Computed values

compound	space group	method	magnetic moment [Bohr magnetons per atom]	experiment
Ir₂EuB₂	No. 70	r²SCAN	1.37	-
Ni₃Y₃AsP₂	No. 189	PBE	0.00	-
K3AlNb2O8	P-3m1	r²SCAN	0.00	-
Lu2Cu3Al	P63/mmc	r²SCAN	0.00	-
CuBrCl	Cm	r²SCAN	0.00	-
Mn₃MgLi₂O₈	No. 166	r²SCAN	0.00	Mn3MgLi2O8 (P4332): net moment = 0.643 μB/atom (roughly, at 1.8 K, by magnetisation measurements, on a polycrystal)
WTa₂B₂	No. 127	PBE	0.00	-
Sn₃Pt₂La₃	No. 174	r²SCAN	0.00	-
CrO(OH) (chromium oxyhydroxide)	No. 62	r2SCAN+rVV10	0.00	-
tetragonal GaNiMn₂	No. 119	r²SCAN	0.15	-
Tl₄CsF₅	No. 87	PBE	0.00	-
PbLi₂Rb₂O₄	No. 12	r²SCAN	0.00	-
MoSi2-type Pd₂Hf	-	PBE	0.00	-
Ba3BiMnF5	R-3m	r2SCAN+U	0.00	-
KVO3	Pbcm	r2SCAN+U	0.00	-
BeNi₉Ta₂	No. 164	PBEsol	0.00	-
GaNi₆Si₂	No. 189	r²SCAN	0.00	-
Ag₄K₂Se₃	No. 12	PBE	0.00	-
P₄O₂S₆	No. 15	r2SCAN+D4	0.00	-
LuPb3	Pmma	r²SCAN	0.00	-
Zn₂Si₂AsP₃	No. 5	r2SCANh	0.00	-
KTi3Cl6	P-31m	r2SCAN+rVV10	0.00	-
ZrLuAs	No. 139	r²SCAN	0.00	-
ZrMnFeIr5	I4mm	r²SCAN	0.03	-